Calculated properties

formula  symmetry  system  experiment  theory  calculated band gap [eV]
HfTi3O8  P2/c  P2/c order with 50% unlike pairs  -  HSE03  3.63
As₂S₂Te  I4₁md, No. 109  at the lattice parameters of Sb₂S₂Te  -  r2SCAN+D3(BJ)  1.45
rhombohedral TiBaO₃  -  -  TiBaO3 (perovskite): band gap 3.4 eV (thermal gap (electron-hole ionisation enthalpy), extrapolated to 0 K)  B3LYP  4.21
NbTaK₂O₆  R3m, No. 160  -  KTa0.5Nb0.5O3 (alloy): band gap 3.6 eV  GW (G0W0 from PBE)  3.51
α-CdSO₄  -  -  -  DFT (PBEsol)  2.83
orthorhombic InLaO₃  -  -  -  PBEsol+D3  2.63
Sn₂SSe₃  P3m1, No. 156  -  -  GW (G0W0 from PBE)  0.98
Al₅GaSb₆  Pmm2, No. 25  -  -  DFT (PBEsol)  0.90
Y4Sb2Te3  P-43m  at 4 GPa  -  PBE0  0.00
NaAgBr₂  R3̄m, No. 166  at the lattice parameters of AgNaCl₂  -  HSE06@PBE  3.80
Ca₂OF₂  Cmmm, No. 65  pressure: 4.5 GPa  -  DFT-LDA  2.85
GaInNAs  P3m1, No. 156  ε_[112̄0] = +2.4%, uniaxial  -  PW91  0.00
Pb2Sn4SSe5  Cm  -1.5% uniaxial strain along [001], other dimensions held  -  r2SCAN meta-GGA  0.26
Cd₄S₃Se  P3m1, No. 156  -  -  B3LYP  1.99
VY₂PO₈  I4̄m2, No. 119  ε_biax = -2% in the (001) plane  -  B3LYP  4.86
RuO₄  C2/c, No. 15  ε_biax = -0.75% in the (100) plane  -  r2SCAN+D3(BJ)  2.56
Al₃Ga₂Sb₅  Imm2, No. 44  biaxially strained by -2.25% in the (100) plane, cell otherwise fixed  -  HSE06@PBE  1.30
CSi₂  C2/m, No. 12  -  -  MS2  0.00
AlSb  F-43m  -  band gap 1.65 eV (zincblende)  revPBE+D3(BJ)  1.34
Hf₃SiO₈  Amm2, No. 38  -  -  DFT (PBEsol)  3.49
GeSnSe₄  -  2D form, at the lattice parameters of ZrSnSe₄  -  WC  0.23
Al₂YLaO₆  I4̄2m, No. 121  ε_[001] = +1%, uniaxial  -  HSE06@PBE  5.38
hcp Au  P63/mmc  +0.8% biaxial strain in the (11-20) plane  unstrained Au (Fm-3m): band gap 0 eV (a metal, no gap)  PBE+D3  0.00
LaB₄  P4/mbm, No. 127  -  band gap 0 eV (metallic, no gap)  DFT (PBE)  0.00
Ni₂CoPtSi₄  Pm, No. 6  -  -  revPBE  0.00
CdLa₄OS₆  P6₃mc, No. 186  -  -  HSEsol  3.29
Ge2SSe  Amm2  -  Ge2SSe (alloy, Pnma): band gap 1.28 eV (optical absorption)  revPBE  0.52
SnSiO₄  Cc, No. 9  -  -  LAK  3.67
GeSi2N4  Pm  -2% uniaxial strain along [001]  -  GFN1-xTB (tight binding)  3.92
BiNbLi₂O₆  R3, No. 146  ε_biax = +3.6% in the (0001) plane  -  HSE06@PBE  2.54
InGaPAs  R3m  +0.75% uniaxial strain along [11-20]  -  HSE06@PBE  0.69
lanarkite (Pb₂SO₅)  -  ε_biax = +1% in the (001) plane  -  PW91  3.13